First-principles data

Task: estimate the PET-MAD-S 1.6 (machine-learned potential) result for ordered K$_{0.4}$Na$_{0.6}$H (C2/m, #12).
Answer: formation energy -0.25 eV/atom

Task: estimate the r2SCAN result for BaSiS$_{3}$ (C2/m, #12).
Answer: V/N 25.4 Å³/atom

Q: What does r2SCAN give for B$_{2}$CSe (I$\bar{4}$2d, #122) (in the B$_{2}$CS lattice) (remark: without LO-TO splitting)?
A: The maximum zone-center phonon frequency (no LO-TO splitting) is 1109 cm⁻¹.

Q: What does PBEsol give for Co$_{2}$Fe (C2/c, #15) (uniaxially strained by +1.2% along [010])?
A: The V/N is 10.7 Å³/atom.

Q: What does PBEsol give for ordered In$_{0.6}$Al$_{0.4}$P$_{0.8}$Sb$_{0.2}$ (Imm2, #44) (uniaxially strained by +1.6% along [100], zero transverse strain)?
A: The wavenumber of the lowest-lying optical phonon at the Brillouin zone centre (negative if imaginary) is 42.14 cm⁻¹.

Q: What does r²SCAN+rVV10 give for HfSnPtSe$_{6}$ (P312, #149)?
A: The electron effective mass is 0.64 mₑ.

Task: estimate the LDA result for Si$_{5}$CGe$_{4}$ (I$\bar{4}$m2, #119) (remark: without LO-TO splitting).
Answer: maximum zone-center phonon frequency (no LO-TO splitting) 549 cm⁻¹

Q: What does r2SCAN give for TaVSi$_{4}$ (Cm, #8) (in the TaNbSi$_{4}$ lattice)?
A: The computed bandgap is 0.00 eV.

Q: What does r2SCAN give for ordered Hf$_{2}$In$_{0.5}$Ga$_{0.5}$ (C2/m, #12) (remark: doubtful: it relaxed to a cell whose proportions differ from the given one's by over 8%)?
A: The density of states within about 0.2 eV of the Fermi energy is 0.379 states/eV per atom.

Task: estimate the HSE06 result for ZnHOF (R3m, #160) (starting from the monoclinic Cm structure) (remark: doubtful: it includes the strain energy of another functional's geometry).
Answer: ΔE relative to R3m -0.01 meV/atom

Task: estimate the Stillinger-Weber (force field) result for Cd$_{2}$Zn$_{4}$S$_{3}$Se$_{3}$ (P3m1, #156) ((10$\bar{1}$0) in-plane biaxial strain of -0.5%).
Answer: V/N 22.7 Å³/atom

Q: What does OFR2 give for fluorite-type PtSn$_{2}$ ((110) in-plane biaxial strain of -2.4%)?
A: The V/N is 22.0 Å³/atom.
Measurements on unstrained PtSn2 (Fm-3m) find a volume of 22.19 Å³/atom (diffraction).

Q: What does rVV10 give for SnGeAs2Se2 (Pnna)?
A: The shear modulus (VRH average) is 10.76 GPa, the polycrystalline Young's modulus (Hill) is 28.38 GPa, the maximum phonon frequency at Γ (simulation cell) is 274.7 cm⁻¹, the E$_{mix}$ (ref. GeAsSe and SnAsSe, both Pnna) is 6.668 meV/atom and the Poisson's ratio (Hill) is 0.318.

Q: What does r²SCAN+D3(BJ) give for CO$_{2}$ (Pnma, #62) (P = 1 GPa)?
A: The V/N is 12.9 Å³/atom.
Measurements on CO2 (Pa-3) at ambient pressure find a volume of 14.82 Å³/atom (150 K, diffraction).

Task: estimate the optB88-vdW result for Ti$_{6}$ReMoNi$_{4}$ (I4/mmm, #139).
Answer: density of states within about 0.4 eV of the Fermi energy 1.073 states/eV per atom

Q: What does MACE-MPA-0+D3(BJ) (machine-learned potential) give for NaAgIn$_{2}$S$_{4}$ (I$\bar{4}$, #82)?
A: The B$_{0}$ is 45 GPa.